First-principles data

Crystal & Symmetry & System & Functional & Result & observed \\
\hline
BeZnS2 & P3m1 & -1.5% biaxial strain in the (0001) plane & DFT-PBEsol & C$_{33}$ 203.5 GPa; C$_{44}$ 37.90 GPa; energy difference ΔE with respect to the unstrained lattice 4.659 meV/atom; average in-plane stress (tensile positive) -2.779 GPa; Poisson's ratio (Voigt–Reuss–Hill average) 0.289; aggregate compressional wave velocity V$_{P}$ 6.606 km s⁻¹ & - \\
tetragonal InPS$_{4}$ & I$\bar{4}$ & - & DFT-PBEsol & C$_{33}$ 32.84 GPa; C$_{44}$ 18.86 GPa; Poisson's ratio (Voigt–Reuss–Hill average) 0.250; aggregate compressional wave velocity V$_{P}$ 3.451 km s⁻¹; S-wave velocity of the polycrystalline material 1.993 km s⁻¹; elastic Debye temperature θ$_{D}$ 228.9 K & C33 = 40.56 GPa (Brillouin scattering), C44 = 22.8 GPa (Brillouin scattering) \\
tetragonal rutile SnO$_{2}$ & - & -2% isotropic strain within the (001) plane & DFT-PBEsol & C$_{33}$ 409.0 GPa; C$_{44}$ 97.81 GPa; energy difference ΔE with respect to the unstrained lattice 9.581 meV/atom; average in-plane stress (tensile positive) -6.111 GPa; Poisson's ratio (Voigt–Reuss–Hill average) 0.321 & unstrained SnO2 (P42/mnm): C33 = 449 GPa (single crystal, ultrasonic pulse superposition), Poisson's ratio = 0.29 (298 K); unstrained SnO2 (cassiterite (rutile structure), P42/mnm): C44 = 103.1 GPa (298 K) \\
chalcopyrite GaAlN$_{2}$ & - & - & DFT-PBEsol & C$_{33}$ 280.9 GPa; C$_{44}$ 165.5 GPa; Poisson's ratio (Voigt–Reuss–Hill average) 0.258; Vickers hardness H$_{V}$ from an empirical formula 16.97 GPa; aggregate compressional wave velocity V$_{P}$ 8.525 km s⁻¹; S-wave velocity of the polycrystalline material 4.867 km s⁻¹ & - \\